DFT results

DFT (PBEsol) gives CsLa2CAs in P4mm an atomic volume of 36.9 Å^3/atom.
PET-OMat-S (machine-learned potential) predicts that tetragonal Ge in I4/mmm has an atomic volume of 19.5 Å^3/atom. Experimentally, Ge (Fd-3m) has a volume of 22.64 Å³/atom (298 K, diffraction).